Simulation summary

## YPd6Si4 [P-6m2]
DFT (r2SCAN) results
K_0: 172 GPa

## cubic Li3Bi [Fm-3m, cubic]
DFT (r2SCAN) results
K_0: 30 GPa

## monoclinic InSe [C2/m, monoclinic]
r2SCAN+rVV10 results
K_0: 26 GPa
measured: bulk modulus = 44 GPa (equation-of-state fit)

## triclinic SrV(BO3)2 [P-1, triclinic]
r2SCAN+U results
K_0: 119 GPa

## hexagonal Mg4RuIrGe2 [P-6m2, hexagonal]
DFT (r2SCAN) results
K_0: 103 GPa

## Ca2InAlO5 [Cmc21]
DFT (r2SCAN) results
K_0: 103 GPa

## Sc5As4Se [I4/m]
DFT (r2SCAN) results
K_0: 92 GPa

## orthorhombic Zr4Al11Si [Pmmm, orthorhombic]
DFT (r2SCAN) results
K_0: 112 GPa

## Pd3Te2Se6 [R-3]
DFT (r2SCAN) results
K_0: 59 GPa

## rhombohedral HfNbC2 [R-3m, rhombohedral]
DFT (r2SCAN) results
K_0: 280 GPa

## TiMn3Pt12 [P4/mmm]
DFT (r2SCAN) results
K_0: 234 GPa

## tetragonal LaNiSiN [P4/nmm, tetragonal]
DFT (r2SCAN) results
K_0: 148 GPa

## hexagonal Sc2Co12As7 [P-6, hexagonal]
DFT (r2SCAN) results
K_0: 175 GPa

## monoclinic C6H4F2 [P21/c, monoclinic]
r2SCAN+rVV10 results
K_0: 11 GPa

## Pd6AuBi [Fm-3m]
DFT (r2SCAN) results
K_0: 161 GPa

## monoclinic Cs6GaSb3 [P21/m, monoclinic]
r2SCAN+rVV10 results
K_0: 15 GPa